Computed values

When YbPt3 (Pm-3m, no. 221) is calculated with LDA, the volume is 15.5 Å³/atom. As measured, it has a volume of 16.99 Å³/atom (diffraction). When Mg5STeSe3 (Cm) is calculated with r2SCAN, the average electron effective mass is 0.22 m₀. When Al3Ga5P2Sb6 (Pm, no. 6) is calculated with PET-OMat-S (machine-learned potential), the Hill shear modulus is 30.04 GPa, the modulus of elasticity (Hill average) is 75.33 GPa, the highest Γ-point phonon frequency of the simulation cell is 337.9 cm⁻¹, the energy relative to the composition-weighted average of Ga4PSb3 and Al4PSb3 in their R3m forms is 1.806 meV per atom, the Poisson's ratio (Hill) is 0.254 and the Vickers hardness (empirical model) is 4.536 GPa. We ran HSEsol on HfZr2Pt2NiAl3 (Amm2, no. 38) and found that its computed energy band gap is 0.00 eV. When the InAl4As2Sb3(010) surface (Cm, no. 8) (t_film = 6.4 Å) is calculated with PBEsol, the valence band maximum below the vacuum level is 5.05 eV. When palladium-site beryllium (Be(Pd)) in PdTe2 (P-3m1, no. 164) (1 in every 9 substituted) is calculated with mBEEF (remark: doubtful: it includes the strain energy of another functional's geometry), the substitution energy is 1.38 eV. We ran HSE06 on the VW8(110) surface (I4/mmm, no. 139) (t_film = 13.3 Å) and found that its computed energy band gap is 0.00 eV. We ran PBEsol on UCo2Si2 (Fmmm, no. 69) and found that its density of states within about 0.4 eV of the Fermi energy is 1.661 states/eV per atom and its max. atomic spin moment m_s is 1.296 μB. When the Zr3RhN(110) surface (Cmcm, no. 63) (t_film = 6.2 Å) is calculated with r2SCAN, the density of states within about 0.2 eV of the Fermi energy is 0.459 states/eV per atom. We ran HSE06 on ScZr7 (Immm, no. 71) (remark: doubtful: it includes the strain energy of another functional's geometry) and found that its E_form is -0.01 eV/atom. We ran LDA on the MnCr2TaO8(010) surface (Cmmm, no. 65) (t_film = 9.6 Å) (remark: not the ground state) and found that its magnetization M is 0.65 μ_B/atom. We ran LDA on the CaYS2(11-20) surface (P63/mmc, no. 194) (t_film = 7.7 Å) (remark: doubtful: it includes the strain energy of another functional's geometry) and found that its surface energy per unit area is 1.20 J m-2. When Sr3Sc2Cu2O5Se2 (I4/mmm) is calculated with r2SCAN, the unit cell dimension a is 4.100 Å and the lattice parameter c is 26.68 Å. We ran TM on a neutral platinum-site vacancy (V(Pt)) in PtSbS (P213, no. 198) (24-atom supercell) and found that its density of states within about 0.4 eV of the Fermi energy is 0.340 states/eV per atom. We ran r2SCAN on a neutral antimony-on-palladium antisite (Sb(Pd)) (site 3 of 3) in La2Pd4Sb3As (P-4m2, no. 115) (30-atom supercell) and found that its density of states within about 0.4 eV of the Fermi energy is 0.422 states/eV per atom. We ran PBEsol on MgRuCoSi (F-43m, no. 216) and found that its E_form is -0.35 eV/atom.